DFT results

When Rb2S (Pnma) is calculated with vdW-DF-C09, the hole effective mass (harmonic mean over directions) is 1.610 m0.

When PtCuAl (P3m1) is calculated with PBE, the a is 2.852 Å, the c-axis length is 6.151 Å, the volumetric mass density is 10.95 g/cm3 and the mean NN distance is 2.575 Å.

We ran r²SCAN+D3(BJ) on ordered WS0.5Se1.5 (C2/m) and found that its shortest Se nearest-neighbour distance is 2.524 Å and its largest Se–ligand distance in the first coordination shell is 2.539 Å.

When Ge2Ga2Te5 (P-3m1) is calculated with PBE, the electronic DOS in a window of about ±0.2 eV centered on the Fermi energy is 0.418 states/eV per atom.

When YAlO3 (yttrium orthoaluminate) (Imma) is calculated with B3LYP+D3(BJ)-ATM, the calculated minimum direct band gap is 6.453 eV.

When CsInSeTe (Pmm2) is calculated with PET-MAD-S 1.6 (machine-learned potential), the E_form is -0.9 eV/atom.

We ran HSE06@PBE on ZnTe (zinc telluride) (P6422) and found that its calculated bandgap is 1.3 eV. Experimentally, ZnTe (F-43m) has a band gap of 2.39 eV (2 K).

We ran GFN1-xTB (tight binding) on InP (indium phosphide) and found that its mean atomic volume is 27 Å3/atom. Measurements on it find a volume of 25.27 Å³/atom (diffraction).

We ran r²SCAN+D3(BJ) on HfSnS4 (P3m1) (+1.5% shear strain between [1-100] and [11-20]) (remark: doubtful) and found that its electron effective mass is 0.56 m0.

We ran LDA on Au5CuSn6 (P-3m1) (+1.6% biaxial strain in the (0001) plane) and found that its calculated bandgap is 0.0 eV.

When TaCu (R-3m) is calculated with PBE, the electronic DOS in a window of about ±0.2 eV centered on the Fermi energy is 0.776 states/eV per atom.

When NbMoGa10 (R-3) is calculated with SevenNet-0 (machine-learned potential), the E_form is -0.2 eV/atom.

When SnMgS2 (P4mm) is calculated with r²SCAN+rVV10, the electron effective mass is 0.39 m0.

When KMnP (P4/nmm) (-3% biaxial strain in the (001) plane) is calculated with PET-OMat-S (machine-learned potential) (remark: not the ground state), the mean atomic volume is 25 Å3/atom. In experiments on unstrained KMnP (P4/nmm), the volume is 23.36 Å³/atom (diffraction).

We ran PBE+U on Na6Li2Ni5O10 (Cm) and found that its mean atomic volume is 13 Å3/atom.

We ran PBEsol on V3Pb (P63/mmc) and found that its electronic DOS in a window of about ±0.2 eV centered on the Fermi energy is 1.343 states/eV per atom.

When ordered MoS0.5Se1.5 (P3m1) (+0.75% biaxial strain in the (0001) plane) is calculated with HSE06@PBE, the calculated bandgap is 1.1 eV.

We ran PBEsol on CoAg2Cu (R3m) (-3% uniaxial strain along [0001]) and found that its electronic DOS in a window of about ±0.2 eV centered on the Fermi energy is 0.801 states/eV per atom, its average electron speed at the Fermi level is 3.837 10⁵ m/s, its electron spin polarization in an energy window around EF is -62.81 % and its maximum local spin moment is 1.812 μB.

We ran r2SCAN on CaHgOS (P63mc) and found that its a is 3.852 Å, its c-axis length is 12.37 Å, its volumetric mass density is 6.035 g/cm3, its mean NN distance is 2.306 Å, its shortest S nearest-neighbour distance is 2.594 Å and its largest S–ligand distance in the first coordination shell is 2.594 Å.

We ran PBE on Al5P3As2 (R3m) and found that its calculated bandgap is 1.3 eV.

We ran PBEsol on CoNiSi4 (R-3m) and found that its a is 3.769 Å, its c-axis length is 18.48 Å, its volumetric mass density is 5.038 g/cm3, its mean NN distance is 2.289 Å, its shortest Ni nearest-neighbour distance is 2.321 Å and its largest Ni–ligand distance in the first coordination shell is 2.346 Å.

We ran LDA on Bi2Se3 (bismuth selenide) (Pnma) (at 3 GPa) (remark: doubtful) and found that its hole effective mass (harmonic mean over directions) is 0.336 m0. Measurements on Bi2Se3 (R-3m) at ambient pressure find a hole mass of 0.12 m_e.

When PtNi3GeSi3 (Pm) is calculated with PBE (remark: doubtful: it includes the strain energy of another functional's geometry), the E_form is -0.5 eV/atom.

When PbSnSSe (Amm2) is calculated with r²SCAN+rVV10, the electron effective mass is 0.21 m0.